First-principles data

cubic perovskite CaO3Ti | HSE06+D3(BJ)-ATM | theoretical band gap: 3.4 eV [measured: CaO3Ti (orthorhombic perovskite, Pnma): band gap = 3.5 eV]
alpha-Ga2O3 | HSE06@PBE | theoretical band gap: 4.4 eV [measured: band gap = 5.1 eV (α, corundum)]
MoReSe4 (P-6m2, #187) | rSCAN | theoretical band gap: 0.0 eV
F4Sn (I4/mmm, #139) | GW (G₀W₀@PBE) | theoretical band gap: 6.5 eV
W4Se7Te (P3m1), +2% biaxial strain in the (0001) plane | HSE06@PBE | theoretical band gap: 1.1 eV
AuKS5 (Ibam, #72) | HSE06@PBE | theoretical band gap: 2.6 eV
AgLaO2 (R-3m, #166) | HSE06@PBE | theoretical band gap: 4.3 eV
AsSb7 (R3m, #160) | DFT (PBE) | theoretical band gap: 0.0 eV
AlInO3 (R-3c, #167) | DFT (PBE) | theoretical band gap: 2.2 eV
MoSi4C5 (P3m1), +1.5% uniaxial strain along [0001] | PW91 | theoretical band gap: 0.0 eV
Re2SSe3 (P-3m1, #164) | DFT (LDA) | theoretical band gap: 0.0 eV
HPbOCl (Pnma), +2.25% shear strain between [001] and [010] | HSE06@PBE | theoretical band gap: 4.3 eV